Calculated properties

We ran DFT-PBE on cubic InTe (indium monotelluride) in Fm-3m and found that its cell length a is 6.287 angstrom, its density is 6.480 g/cc and its average nearest-neighbour interatomic distance is 3.143 angstrom. Measurements on it find a = 6.16 Å (diffraction). Measurements on InTe (I4/mcm) find a density of 6.29 g/cm³ (298 K).
When B2 MnPd (under uniaxial strain of -1% in the [001] direction) is calculated with PET-OMat-S (machine-learned potential), the V/N is 15 Å3/atom. Measurements on unstrained MnPd (Pm-3m) find a volume of 15.63 Å³/atom (diffraction).
We ran DFT (r2SCAN) on AlBAs2 in I212121 (-3% uniaxial strain along [001]) and found that its cell length a is 5.298 angstrom, its b is 5.400 angstrom, its unit-cell edge length c is 19.84 angstrom, its density is 4.392 g/cc, its average nearest-neighbour interatomic distance is 2.192 angstrom and its minimum distance from As to its nearest neighbors is 2.112 angstrom.
We ran GW (G₀W₀@PBE) on ZrO2 in P42/nmc (+2% uniaxial strain along [110]) and found that its calculated smallest direct gap is 5.478 eV. In experiments on ZrO2 (tetragonal, P42/nmc), the smallest direct gap is 5.87 eV (film, nanostructure, 5 nm layers in Al2O3 nanolaminate, Al2O3 absorption subtracted, optical transmission and reflection).
When YScInN3 in P-3m1 (P-3m1 order with 0% unlike pairs) is calculated with DFT-PBE, the total energy with respect to the P3m1-ordered phase is -1.167 meV atom⁻¹.
When zinc blende beryllium selenide in F-43m (under uniaxial strain of +2% in the [110] direction) is calculated with GFN1-xTB (tight binding), the total energy per atom referenced to zero strain is 3.516 meV atom⁻¹ and the stress along the uniaxial loading direction (positive for tension) is 3.260 GPa.
When rhombohedral Zn2ScAl3O8 in R-3m is calculated with SevenNet-0 (machine-learned potential), the elastic stiffness constant C44 is 68.97 GPa.
When cubic PbGeO3 (lead metagermanate) in Pm-3m (under uniaxial strain of -2% in the [001] direction) is calculated with DFT-PBEsol, the calculated band gap is 0.0 eV. As measured, PbGeO3 (phase not stated) has an optical gap of 3.94 eV (powder, nanostructure, flower-like microstructures of nanorods 100-300 nm wide, optical absorption edge).
When monoclinic Al2ScInN4 in P2/m (under uniaxial strain of +0.8% in the [001] direction) is calculated with SevenNet-l3i5+D3(BJ) (machine-learned potential), the total energy per atom referenced to zero strain is 0.687 meV atom⁻¹ and the stress along the uniaxial loading direction (positive for tension) is 2.733 GPa.
We ran GFN1-xTB (tight binding) on WSe3 in P6/mmm (remark: doubtful) and found that its total-energy difference E − E_P-421m is 51.07 meV atom⁻¹.
We ran DFT-PBE on a sheet of TaSe2 (tantalum diselenide) and found that its wavenumber of the lowest-lying optical phonon at the Brillouin zone centre (negative if imaginary) is 131.0 cm⁻¹.
When cubic La2TiNiS6 in Fm-3m is calculated with DFT-PBEsol, the density is 5.005 g/cc, the average nearest-neighbour interatomic distance is 2.446 angstrom, the cell length a is 9.148 angstrom and the average distance from the Ni site to its 6 nearest neighbors is 2.237 angstrom.